Computed values

According to r2SCAN+U, the tetragonal MgVO2(110) surface (space group P4/mmm, tetragonal) has an ionisation energy of 1.99 eV.

According to DFT-r2SCAN, rhombohedral La4Sn3GeO14 (space group R-3m, rhombohedral) has an average volume per atom of 13.6 Å3/atom.

According to DFT-r2SCAN, Cs4GaAlBi4 (space group P21/m) has a calculated band gap of 1.03 eV.

According to DFT-PBEsol, the orthorhombic ScMoBC(010) surface (space group Cmcm, orthorhombic) has a specific surface energy of 1.90 J/m².

According to DFT-r2SCAN, CdAs (space group Pbca) has an average volume per atom of 23.9 Å3/atom.

According to DFT-r2SCAN, the orthorhombic Be2NiO3(110) surface (space group Cmc21, orthorhombic) has a specific surface energy of 1.19 J/m².

At the DFT-r2SCAN level, tetragonal BaSm2PdO5 (space group P4/mbm, tetragonal) shows an average volume per atom of 14.6 Å3/atom. Measurements on it find a volume of 14.52 Å³/atom (diffraction).

According to DFT-HSE06, cubic GeSi15C16 (space group I-43m, cubic) has a formation energy of -0.23 eV/atom.

At the DFT-r2SCAN level, the trigonal CaInSi(01-12) surface (space group P3m1, trigonal) (remark: perhaps lowered by a distortion) shows a specific surface energy of 0.63 J/m².

At the DFT-r2SCAN level, orthorhombic Ge3SiO8 (space group Immm, orthorhombic) shows a crystal density of 5.78 g/cm^3, an energy relative to competing phases of 55 meV per atom and a cohesion energy of 5.28 eV/atom.

According to r2SCAN+rVV10, orthorhombic BaCaCdSb2 (space group Cmc21, orthorhombic) has a formation energy of -0.98 eV/atom.

According to r2SCAN+rVV10, cubic Y4BiSe3 (space group Pm-3m, cubic) has a bulk elastic modulus of 77 GPa.